Calculated properties

Compound & Space group & System & Theory & Remark & Result & expt. \\
\hline
InGaPAs & P3m1 & +2.4% biaxial strain in the (0001) plane, other dimensions held & r2SCAN & - & strain energy per atom 12.76 meV per atom; average in-plane stress (σ_xx + σ_yy)/2 (tensile > 0) 3.416 GPa & - \\
Ga3AlN4 & P-43m & -0.5% uniaxial strain along [111] & HSE06@PBE & - & calculated electronic band gap 3.65 eV & Ga3AlN4 (alloy, P63mc): band gap 3.95 eV (film, 106 nm, 300 K, spectroscopic ellipsometry) \\
Fe3Pt2Ni3 & P-4m2, no. 115 & - & PET-OMat-S (machine-learned potential) & - & V/N 12.6 Å3/atom & - \\
Si3C & R3m & -2% uniaxial strain along [0001] & Tersoff (force field) & without LO-TO splitting & maximum zone-center phonon frequency (no LO-TO splitting) 892 cm^-1 & - \\